formula  space group  system  functional  remark  cell volume per atom [A^3/atom]  experiment
Nb$_{5}$W$_{3}$  #155  -  MS-B86bl  -  17.4  -
InAl2N3  Cmc21  -  PBEsol  -  11.9  -
tetragonal rutile tin dioxide  -  -  SOGGA  -  12.2  volume 11.97 Å³/atom (diffraction)
CrO$_{2}$Sb$_{2}$Se$_{3}$  #139  -  BEEF-vdW  -  18.9  -
Pd$_{5}$Ti$_{3}$  #123  (110) plane strained biaxially by +1.6%  PET-MAD-S 1.6 (machine-learned potential)  -  15.7  -
AgIn$_{4}$Ni  #123  -  BEEF-vdW  -  23.6  -
SiF4  I-43m  at 6 GPa  PET-OMat-S+D3(BJ) (machine-learned potential)  -  12.2  SiF4 (I-43m) at ambient pressure: volume 15.83 Å³/atom (diffraction)
AgLaY$_{4}$  #123  -  optB86b-vdW  -  29.5  -
I$_{4}$OTlW  #12  -  r2SCAN+rVV10  -  30.8  -
InTeS  Cmcm  at 1.5 GPa  HSE06  -  25.7  -
TaTi$_{2}$  #63  -  HSE06  -  17.6  -
Mg$_{2}$O$_{5}$SScW  #1  -  r2SCAN+D3(BJ)-ATM  -  12.2  -
As$_{2}$GaIn  #160  -  PBEsol  -  25.4  -
Ag$_{2}$BPt$_{6}$  #225  -  PBEsol  -  14.7  -
B2 ScIr  Pm-3m  -  PBEsol  -  16.2  volume 16.48 Å³/atom (diffraction)
SrSiO3  Pm-3m  -  TM  -  9.9  SrSiO3 (C2/c): volume 14.92 Å³/atom (293 K, diffraction)
Ag$_{4}$CaP$_{2}$  #65  (001) plane strained biaxially by -1.6%  PET-MAD-S 1.6 (machine-learned potential)  -  18.2  -
As$_{2}$Ga$_{3}$In$_{2}$P$_{3}$  #160  -  PBEsol  -  23.2  -
Sr6PbO8  Fm-3m  -  MACE-MPA-0 (machine-learned potential)  -  18.2  -
Ir$_{2}$SiZn  #123  -  SevenNet-0 (machine-learned potential)  -  14.2  -
PtSSe  #156  -  rev-vdW-DF2  -  19.9  -
Ga7N2P4As  R3m  -  r2SCAN+D3(BJ)-ATM  -  17.8  -
Sr4BaO5  I4/mmm  -  rigid-ion Morse (force field)  -  17.8  -
matlockite (ClFPb)  -  -  PET-MAD-S 1.6 (machine-learned potential)  -  20.5  volume 20.40 Å³/atom (diffraction)
AuSn2  Pnnm  +4.5% biaxial strain in the (010) plane  BEEF-vdW  doubtful: it relaxed to a cell whose proportions differ from the given one's by over 8%  27.9  unstrained AuSn2 (Pbca): volume 23.88 Å³/atom (diffraction)
N$_{4}$Ti$_{3}$W  #156  -  HISS+SOC  -  11.7  -
Ag$_{2}$Ca$_{4}$Ir$_{3}$Rh  #8  -  r2SCAN  -  21.3  -
S (sulfur)  #20  -  HSE06+D3  -  28.0  S (Fddd): volume 25.76 Å³/atom (298 K, diffraction)
hexagonal lithium peroxide  -  -  PET-MAD-S 1.6 (machine-learned potential)  -  7.9  volume 8.47 Å³/atom (diffraction)
Hf$_{2}$PdRu  #225  -  PET-OMat-S (machine-learned potential)  -  17.7  -
AgMgO$_{4}$V  #82  -  r2SCAN  -  15.3  -
LiO8  Cm  at 6 GPa  LDA  -  8.5  -